DFT results

Q: What does PBEsol give for δ-TiH2 (Fm-3m) (at 6 GPa)?
A: The DOS near E_F (about ±0.2 eV) is 0.543 states/eV per atom, the average electron speed at the Fermi level is 1.992 10⁵ m/s, the elastic stiffness c11 is 143.2 GPa, the elastic stiffness c12 is 190.2 GPa and the elastic stiffness c44 is -18.24 GPa.

Q: What does PBEsol give for TiTaGe2Si2 (F222)?
A: The DOS near E_F (about ±0.2 eV) is 0.281 states/eV per atom, the direction-averaged Drude plasma frequency is 4.237 eV and the bulk resistivity × MFP, directional mean is 20.07 10⁻¹⁶ Ω m².

Q: What does PBE give for SrZn2Sb2 (P-3m1) (+1.5% biaxial strain in the (0001) plane) (remark: doubtful)?
A: The DOS near E_F (about ±0.2 eV) is 0.057 states/eV per atom.

Q: What does WC give for TaTiCN (P3m1)?
A: The DOS near E_F (about ±0.2 eV) is 0.270 states/eV per atom and the average electron speed at the Fermi level is 4.365 10⁵ m/s.

Q: What does r²SCAN give for Ti3CN2 (I4/mmm)?
A: The DOS near E_F (about ±0.2 eV) is 0.343 states/eV per atom, the direction-averaged Drude plasma frequency is 6.197 eV, the unscreened plasma energy in the basal plane is 6.761 eV, the c-axis unscreened plasma energy is 4.879 eV, the bulk resistivity × MFP, directional mean is 8.538 10⁻¹⁶ Ω m² and the product of resistivity and electron mean free path in the ab plane is 7.310 10⁻¹⁶ Ω m².

Task: estimate the PBEsol result for Pd (Fm-3m) (+0.75% biaxial strain in the (001) plane).
Answer: DOS near E_F (about ±0.2 eV) 2.129 states/eV per atom, average electron speed at the Fermi level 2.987 10⁵ m/s, direction-averaged Drude plasma frequency 7.473 eV, unscreened plasma energy in the basal plane 7.459 eV, c-axis unscreened plasma energy 7.503 eV and bulk resistivity × MFP, directional mean 4.008 10⁻¹⁶ Ω m²
As measured, unstrained Pd (Fm-3m) has a plasma energy of 5.46 eV (Drude fit by eye to infrared optical constants).

Task: estimate the PBE result for Al3AgCo (P3m1) (at the lattice parameters of CoCuAl3).
Answer: DOS near E_F (about ±0.2 eV) 0.253 states/eV per atom

Task: estimate the PBEsol result for Pt (Fm-3m) (at 10 GPa).
Answer: DOS near E_F (about ±0.2 eV) 1.703 states/eV per atom, average electron speed at the Fermi level 4.510 10⁵ m/s, Voigt–Reuss–Hill shear modulus 80.78 GPa, Hill-averaged Young's modulus 224.7 GPa, elastic stiffness c11 423.1 GPa and elastic stiffness c12 302.8 GPa
When Pt (Fm-3m) at ambient pressure is measured, the shear modulus is 63.12 GPa (298 K, quasi-isotropic), the Young's modulus is 172 GPa (293 K) and the C11 is 346.7 GPa (single crystal, 300 K). When Pt (fcc, Fm-3m) at ambient pressure is measured, the C12 is 250.7 GPa (298 K).